Task: estimate the MACE-MPA-0 (machine-learned potential) result for ordered Mg$_{0.75}$Hg$_{0.25}$O (Pmm2, no. 25).
Answer: volume 12.9 Å³ per atom

Q: What does DFT-r2SCAN give for InGaAl2O6 (R-3, rhombohedral) (+1% strain applied along the [0001] axis)?
A: The mean transverse strain is -0.142 %.

Q: What does DFT-HSE06 give for Ni3SnN (Pm-3m) (+3% biaxial strain in the (111) plane)?
A: The density of states within about 0.2 eV of the Fermi level is 0.388 states/eV per atom, the energy relative to the unstrained cell is 10.77 meV/atom and the mean in-plane stress, positive in tension is 5.106 GPa.

Q: What does DFT-PBEsol give for Pd$_{9}$Cd$_{2}$In (P-3m1, no. 164)?
A: The volume is 15.5 Å³ per atom.

Task: estimate the sX-LDA result for CdLu$_{2}$SiO$_{6}$ (R-3, no. 148).
Answer: computed smallest direct gap 5.099 eV

Q: What does DFT-r2SCAN give for In$_{2}$Se$_{5}$ (I4/m, no. 87)?
A: The lattice constant a is 7.470 Å, the lattice constant c is 7.045 Å, the density is 5.276 g/cm³ and the mean distance to the nearest neighbour is 2.635 Å.

Task: estimate the OFR2 result for AgZr$_{4}$InC$_{2}$ (P-6m2, no. 187).
Answer: density of states within about 0.2 eV of the Fermi level 0.632 states/eV per atom

Task: estimate the DFT-r2SCAN result for YInS$_{2}$ (R-3m, no. 166).
Answer: volume 25.8 Å³ per atom

Task: estimate the DFT-PBEsol result for MgHfIrAl (F-43m, no. 216).
Answer: hole mass (harmonic mean over directions) 0.624 m_e, shear modulus (Hill average) 68.55 GPa, Young's modulus (Hill average) 179.6 GPa, elastic constant C11 200.2 GPa and elastic constant C12 135.8 GPa

Task: estimate the MS0 result for ScRh2PtB (P4/mmm).
Answer: density of states within about 0.2 eV of the Fermi level 0.058 states/eV per atom

Q: What does N12 give for Sr$_{3}$Sc$_{2}$O$_{5}$Te (P4/mmm, no. 123)?
A: The mean electron mass is 0.48 electron masses.

Task: estimate the MACE-MPA-0 (machine-learned potential) result for TiNi2Al (Fm-3m).
Answer: volume 12.7 Å³ per atom

Q: What does DFT-PBEsol give for Hg$_{2}$InAlI$_{4}$ (P1, no. 1) ((001)-plane biaxial strain: +1.5%)?
A: The volume is 37.5 Å³ per atom.

Q: What does r2SCAN+rVV10 give for SrFe$_{2}$F$_{6}$ (P-31m, no. 162)?
A: The net moment is 0.89 μB per atom.

Q: What does SevenNet-0 (machine-learned potential) give for Ba$_{2}$Ag$_{5}$LaSe$_{5}$S (Cm, no. 8)?
A: The bulk modulus is 41 GPa.

Q: What does DFT-HSE06 give for TiHfSSe3 (P3m1)?
A: The computed band gap is 0.41 eV.

Task: estimate the DFT-PBEsol result for Be$_{2}$Mg$_{2}$Se$_{3}$Te (R3m, no. 160) (under uniaxial strain of +2% in the [1-100] direction, other dimensions fixed).
Answer: lowest optical phonon at the zone centre (negative if imaginary) 24.20 cm⁻¹

Task: estimate the SevenNet-0 (machine-learned potential) result for Pb$_{2}$ZrTaO$_{6}$ (R3m, no. 160).
Answer: volume 14.4 Å³ per atom

Task: estimate the DFT-HSE06 result for CrAu$_{4}$ (C2/m, no. 12) ((001)-plane biaxial strain: +4.5%).
Answer: density of states within about 0.4 eV of the Fermi level 0.303 states/eV per atom, largest spin moment on one atom 4.123 μB, energy relative to the unstrained cell 27.35 meV/atom and mean in-plane stress, positive in tension 4.370 GPa
When unstrained CrAu4 (Au4X structure, I4/m) is measured, the ordered moment is 3.2 μB (for Cr, literature magnetic measurement).

Task: estimate the PET-OMat-S (machine-learned potential) result for GeV2C2Sn (P3m1).
Answer: volume 15.7 Å³ per atom

Q: What does DFT-r2SCAN give for Pb4CdTe5 (I4/m)?
A: The energy of formation is -0.48 eV per atom.

Task: estimate the PET-MAD-S 1.6 (machine-learned potential) result for CaSnF$_{6}$ (P312, no. 149).
Answer: volume 15.2 Å³ per atom

Task: estimate the DFT-PBEsol result for IrAsTe (Pmn2$_{1}$, no. 31) ((100)-plane biaxial strain: +2%, cell clamped out of plane) (remark: without LO-TO splitting).
Answer: top optical phonon 250 cm⁻¹

Task: estimate the PBEsol+DMFT result for Ti$_{2}$NbIn (Cmmm, no. 65).
Answer: largest lasting moment of a d shell in the paramagnet 0.157 μB, largest instantaneous moment of a d shell 1.748 μB and mass enhancement of the quasiparticles 1.165